Calculated properties

Within PBEsol0, SnCdO2 (P2_1/m) (keeping the SnZnO2 lattice) is found to have a calculated VBM–CBM gap of 1.20 eV.
Experiment gives unstrained CuTe2Br (P21/c) an optical gap of 1.2 eV (single crystal, 298 K, spectral reflectance). Within HSEsol, CuTe2Br (P2_1/c) (keeping the CuTe2I lattice) is found to have a calculated VBM–CBM gap of 1.43 eV.
Measurements on unstrained WSe2 (P63/mmc) find a band gap of 1.2 eV (indirect). 2H-WSe2 (P6_3/mmc) ((0001) biaxial strain, ε∥ = +3%, ε⊥ = 0) was studied in revPBE, where its calculated VBM–CBM gap equals 0.88 eV.
In the lab, HfO2 (amorphous) shows a band gap of 5.7 eV (electron energy loss spectroscopy). HfO2 (Pca2_1) was studied in GGA-PBE, where its calculated VBM–CBM gap equals 4.45 eV.
Within GGA-PBEsol, HfNb2TiC4 (C2/m) (-1% equibiaxial strain in (100)) is found to have a calculated VBM–CBM gap of 0.00 eV.
In the lab, unstrained KZn2BO3Cl2 (R32) shows an optical gap of 6.39 eV (UV absorption). Within HSE06@PBE, KZn2BO3Cl2 (R32) (+1.6% biaxial strain in the (0001) plane, other dimensions held) is found to have a calculated VBM–CBM gap of 5.68 eV.
Ga5AlN6 (Cm) was studied in HSE06@PBE, where its calculated VBM–CBM gap equals 3.31 eV.
In4TeSe2S (P3m1) was studied in r2SCAN+D3(BJ), where its calculated VBM–CBM gap equals 0.51 eV.
Within GGA-PBEsol, GeSi3C4 (R3m) (at 5 GPa) is found to have a calculated VBM–CBM gap of 0.00 eV.
Ti2PtSe2Te4 (P3m1) was studied in r²SCAN, where its calculated VBM–CBM gap equals 0.00 eV.
Within GGA-PBEsol, TiMo3N4 (C2/m) is found to have a calculated VBM–CBM gap of 0.00 eV.
Within HSE06@PBE, MgCdZnSe3 (P3m1) (on the lattice of MgCdZnS3) is found to have a calculated VBM–CBM gap of 2.32 eV.